| compound | symmetry | system | theory | calculated band gap [eV] | observed |
|---|---|---|---|---|---|
| ordered Sn0.25Si0.75 | Pmn21, #31 | - | DFT (LDA) | 0.2 | - |
| ZrTa2VSi2 (zirconium tantalum vanadium silicide) | Cm, #8 | - | mBEEF | 0.0 | - |
| CrB-type NbB | - | +1.6% (001) biaxial strain | hybrid DFT (HSE06) | 0.0 | unstrained NbB (Cmcm): band gap = 0 eV (a metal, no gap) |
| RbK2NaBr4 | P2/m | +1.5% biaxial strain in the (001) plane | hybrid DFT (HSE06) | 5.2 | - |
| AgAlSiO4 | I-4 | - | B1WC | 3.8 | - |
| SrMgZnGa2 intermetallic | I-4m2, #119 | pressure: 1 GPa | optB88-vdW | 0.0 | - |
| Ba2Au4ZnGaIn2 | C222, #21 | +1% (001) biaxial strain | HSE12s | 0.0 | - |
| BaCaPt2O6 (barium calcium platinum oxide) | Amm2, #38 | - | DFT (r2SCAN) | 1.3 | - |
| YCo2P2 | Fmmm | - | hybrid DFT (HSE06) | 0.0 | - |
| Ga2SnTe (gallium tin telluride) | I-42d, #122 | - | GW (G0W0@HSE06) | 0.9 | - |
| RhGa2In intermetallic | I-4m2, #119 | - | vdW-DF2 | 0.0 | - |
| IrRu intermetallic | Pm-3m, #221 | - | hybrid DFT (HSE06) | 0.0 | - |